With PET-OMAD-S (machine-learned potential), we obtain for ScY2AlN4 (P2/m) a G_Hill of 109.0 GPa, an isotropic Young's modulus in the Voigt–Reuss–Hill (VRH) scheme of 271.7 GPa, a Poisson's ratio νH in the Hill approximation of 0.246, a vL (polycrystal) of 7.844 km s⁻¹, a speed of sound (shear waves, polycrystal) of 4.550 km s⁻¹ and a ΘD (elastic) of 655.6 K.
Calculations on LaSF (P-6m2) with r2SCAN yield a structural energy difference relative to the P4/nmm form of 69.27 meV/atom.
Calculations on ordered CaAl0.75Ga0.25AsO (P1, No. 1) with r2SCAN yield a formation energy from the elements of -1.87 eV/atom.
With evGW0@r2SCAN, we obtain for Rb2SeBr4 (I4/mmm, No. 139) a theoretical band-gap energy of 4.46 eV.
With HSE06+BSE, we obtain for BeS (P42/mnm) (+3% biaxial strain in the (001) plane) a refractive index n at 589 nm with electron-hole interaction of 2.401.
Calculations on Ba4Cu (Pm-3m, No. 221) with HSE06 yield an atomic volume of 57.4 Å^3/atom.
Calculations on TiTa3 (Immm, No. 71) (at 8 GPa) with HSE06 yield an atomic volume of 17.1 Å^3/atom.
Calculations on WSeS (P-6m2, No. 187) (2 + 2 superlattice) with HSE06+D3(BJ) yield a theoretical band-gap energy of 1.15 eV. In experiments on WSeS (P3m1), the optical gap is 1.89 eV (film, 1 layer, 4 K, reflectance contrast and photoluminescence).
Calculations on B2AsP (P-4m2) with LAK yield an atomic volume of 12.9 Å^3/atom.
With MS-PBEl, we obtain for ordered MgSe0.5S0.5 (P4/nmm, No. 129) (4 + 4 superlattice) an atomic volume of 19.4 Å^3/atom.
Calculations on ordered Ge0.25Si0.75 (Pmmn, No. 59) (+3% biaxial strain in the (001) plane) with Tersoff (force field) yield a strain energy Es of 16.10 meV/atom and an average of the two in-plane principal stresses (tension taken as positive) of 4.066 GPa.
With r2SCAN, we obtain for delafossite PdCoO2 (R-3m) (+1.2% shear strain between [11-20] and [1-100]) an avg. NN distance rNN of 1.917 Å, a shortest bond length from O to its first coordination sphere of 1.889 Å and a distance from O to its farthest first-shell neighbor of 2.000 Å.
With PBEsol, we obtain for Li2CaCl2Br2 (Cmmm, No. 65) (remark: without LO-TO splitting) a highest phonon wavenumber at q = 0 (without LO–TO splitting) of 316 cm⁻¹.
Calculations on SrAuAs (P6_3/mmc, No. 194) with r2SCAN (remark: without LO-TO splitting) yield a highest phonon wavenumber at q = 0 (without LO–TO splitting) of 157 cm⁻¹.
With PET-OMat-S (machine-learned potential), we obtain for Zr4RuAlC2 (P-6m2, No. 187) a lowest q = 0 optical phonon frequency ν_opt (minus sign if imaginary) of 52.73 cm⁻¹.
With r2SCAN, we obtain for K2CaZnSTe2 (Cm, No. 8) a conduction-band effective mass of 0.29 m_e.
With PET-OMat-S (machine-learned potential), we obtain for CdPbP2 (I-42d) an elastic constant C44 of 29.67 GPa, a Poisson's ratio νH in the Hill approximation of 0.308, a vL (polycrystal) of 3.659 km s⁻¹, a speed of sound (shear waves, polycrystal) of 1.928 km s⁻¹ and a ΘD (elastic) of 211.7 K.
Calculations on CuIn2AsSe2 (I-4m2, No. 119) (+3% biaxial strain in the (001) plane, other dimensions held) with BEEF-vdW yield a strain energy Es of 14.59 meV/atom and an average of the two in-plane principal stresses (tension taken as positive) of 2.697 GPa.
Calculations on MgNbPt2 (P4/mmm, No. 123) with PET-OMat-S (machine-learned potential) yield an elastic constant C44 of 108.8 GPa, a Poisson's ratio νH in the Hill approximation of 0.272, a vL (polycrystal) of 4.564 km s⁻¹, a speed of sound (shear waves, polycrystal) of 2.556 km s⁻¹ and a ΘD (elastic) of 335.0 K.
Calculations on CaScCu2Pb2 (P-3m1) with r2SCAN+rVV10 yield a density of states within about 0.2 eV of the Fermi energy of 0.420 states/eV per atom.
Calculations on CsRb2Au3Br6 (C2/m) with r2SCAN+SOC yield an atomic volume of 52.1 Å^3/atom.
With PBEsol, we obtain for PbCdSn2S4 (P2/m) an atomic volume of 23.2 Å^3/atom.
Calculations on MoN2 (P-6m2) (-3% biaxial strain in the (0001) plane) with r2SCAN (remark: without LO-TO splitting) yield a highest phonon wavenumber at q = 0 (without LO–TO splitting) of 1118 cm⁻¹.
Calculations on Ba2TiSnS6 (Fm-3m) with LDA (remark: without LO-TO splitting) yield a highest phonon wavenumber at q = 0 (without LO–TO splitting) of 425 cm⁻¹.